Simulation summary

With GLLB-SC, we obtain for Ga5P2As3 [Imm2] a calculated E_gap of 1.7 eV. Experimentally, GaAs0.6P0.4 (alloy, F-43m) has a band gap of 1.91 eV (300 K).
Calculations on AlCuRuCo [#119] with DFT-PBEsol yield a volume of 12 Å3/atom.
With GFN1-xTB (tight binding), we obtain for SiC [P-6m2] (+1% uniaxial strain along [1-100]) a strain energy per atom of 1.709 meV atom⁻¹ and a uniaxial tensile stress (negative in compression) of 3.436 GPa.
With WC, we obtain for Al2Cu [#139] (same cell size and shape as RuAl2) a N(E) within ~0.2 eV of E_F of 0.394 states/eV per atom and an average v_F of 10.40 10⁵ m/s.